Computed values

Crystal, Symmetry, System, Method, Remark, Volume per atom [Å^3/atom], expt.
Ni₇Ta, C2/m, -, DFT (r2SCAN), -, 11.3, -
Ag₃Cu₂Mn₃, Immm, -, DFT (PBEsol), -, 14.4, -
RhCo6, C2/m, -, PET-OMat-S (machine-learned potential), -, 11.4, -
Ga₂Pu, P6/mmm, -, DFT (r2SCAN), -, 20.1, -
Al₄Hf₂Y, I4/mmm, -, DFT (PBEsol), -, 19.8, -
ISbSe, Pnma, -, PET-MAD-S 1.6+D3(BJ) (machine-learned potential), -, 31.9, volume = 31.15 Å³/atom (diffraction)
CoFe₅, P2/m, -, SevenNet-0 (machine-learned potential), -, 11.3, -
La₂NiSb, Pnma, "ε_[001] = -1%, uniaxial", hybrid DFT (HSE06), -, 27.5, -
Cl₅H₆SeSn₂Ta, Cmc2₁, -, PET-MAD-S 1.6+D3(BJ) (machine-learned potential), -, 21.7, -
Fe₆O, P3̄1m, -, DFT (PBEsol), -, 10.6, -
AlAuTi, P6₃/mmc, +0.75% equibiaxial strain in (101̄0), EAM (force field), -, 18.0, -
MgOZn₃, Pm3̄m, -, DFT (r2SCAN), -, 15.3, -
NbRu₄VZn₂, P4/mmm, "ε_[110] = -0.5%, uniaxial", DFT (PBEsol), -, 13.7, -
BiFe₂Pd₉, I4/mmm, pressure: 10 GPa, DFT (PBEsol), not the ground state, 14.3, -
Cl₆PbRa, R3̄, -, DFT (PBEsol), -, 27.0, -
Rh3ReAs4, Pm, -, hybrid DFT (HSE06), -, 15.3, -
C₇Cl₅N, Pc, -, r2SCAN+D3(BJ), -, 18.2, -
Al5SiS4, I4/m, -, PET-OMAD-S (machine-learned potential), -, 16.8, -
PSeU, P4/nmm, -, DFT (r2SCAN), -, 21.8, volume = 21.30 Å³/atom (diffraction)
K7CuO4, Imm2, -, DFT (r2SCAN), -, 22.8, -
HfNb2N, P4/nmm, -, PET-OMAD-S (machine-learned potential), -, 14.7, -
TiMoN2, R-3m, -, DFT (r2SCAN), -, 9.8, -
Cu3Bi3Te5Se, Cm, -, DFT (PBEsol), "doubtful: the cells may differ in a second way, such as a distortion that only some of them made, so their differences needn't come from the stated change", 26.5, -
NaCl-type LaSb, -, -, BLYP, -, 37.2, volume = 34.17 Å³/atom (diffraction)
CrPd₆Pt, P4/mmm, -, hybrid DFT (HSE06), -, 14.9, -
Mg₂S₄SeZn₃, Imm2, -, PET-OMAD-S (machine-learned potential), -, 21.1, -
Ni5Ag4, I4/m, -, DFT (r2SCAN), -, 13.9, -
As₄Mg₂SiSn, I4̄2m, -, DFT (PBEsol), -, 25.3, -
As₃Rh₄SbZr₄, P4̄3m, "ε_[001] = -2.25%, uniaxial", DFT (r2SCAN), -, 19.1, -
Ag₂Ca₂GaSn₃, Cm, pressure: 0.5 GPa, DFT (r2SCAN), -, 23.6, -
C₅Si₂TiV₂, P3m1, -, DFT (PBEsol), -, 11.2, -
AsCaHMn, P4/nmm, pressure: 5 GPa, DFT (PBEsol), -, 13.7, -